Simulation summary

InNa<sub>3</sub>O<sub>2</sub> (Pmmm); MACE-MPA-0 (machine-learned potential); cell volume per atom: 18 A^3/atom
ordered Hf<sub>0.25</sub>Zr<sub>0.25</sub>Ti<sub>0.5</sub>Se<sub>2</sub> (Pmm2); CHGNet 0.3.0 (machine-learned potential); cell volume per atom: 25 A^3/atom
manganese mononitride (MnN) (Fm-3m); WC (remark: not the ground state); cell volume per atom: 8 A^3/atom
ZrMoN2 (P-3m1); MACE-MPA-0 (machine-learned potential); cell volume per atom: 11 A^3/atom
Cs<sub>2</sub>PbGeI<sub>6</sub> (Fm-3m), +2% biaxial strain in the (001) plane; PET-OMat-S (machine-learned potential); cell volume per atom: 49 A^3/atom
VBC (P-6m2); r2SCAN; cell volume per atom: 8 A^3/atom
ordered Ga<sub>0.75</sub>Al<sub>0.25</sub>N (Pm), at 20 GPa; MACE-MPA-0 (machine-learned potential); cell volume per atom: 10 A^3/atom
cubic double perovskite barium magnesium tungstate, +1.6% biaxial strain in the (001) plane; PBEsol; cell volume per atom: 13 A^3/atom [experimental value: unstrained Ba2MgWO6 (Fm-3m): volume = 13.35 Å³/atom (diffraction)]
3R-molybdenum(IV) selenide, +1.5% biaxial strain in the (0001) plane; rev-vdW-DF2; cell volume per atom: 21 A^3/atom
SrGaSi2 (P4/mmm), at 0.5 GPa; PBE+SOC; cell volume per atom: 21 A^3/atom
Al2TeSe (P63mc); rev-vdW-DF2; cell volume per atom: 28 A^3/atom
KYCoO<sub>3</sub> (Imm2); MACE-MPA-0 (machine-learned potential); cell volume per atom: 14 A^3/atom